compound; space group; system; method; remark; volume [Å³/atom]; observed
Zr5Se8Te2; P3m1; -3% biaxial strain in the (0001) plane; r²SCAN+rVV10; -; 25.6; -
Ga5Al3Se7S; P3m1, trigonal; at 1 gigapascals; MACE-MPA-0+D3(BJ) (machine-learned potential); -; 23.8; -
WAg2Ni2; C2/m; -1% biaxial strain in the (001) plane; GGA-PBEsol; -; 13.8; -
tantalum sulfide (TaS2); R-3m, rhombohedral; -; r²SCAN+D3(BJ); -; 19.5; TaS2 (Fmm2): volume 35.06 Å³/atom (diffraction)
Hg3Zn2STe4; R3m, rhombohedral; -; r²SCAN; -; 30.8; -
TiCu2Al intermetallic; P4/mmm, tetragonal; P4/mmm ordered phase, 67% dissimilar pairs; GGA-PBEsol; -; 13.5; TiCu2Al (Fm-3m): volume 13.66 Å³/atom (diffraction)
MoCo; R-3m; -; PET-OMat-S (machine-learned potential); not the ground state; 13.3; -
Sn3Ni2; P-3m1; -; r²SCAN; -; 18.9; -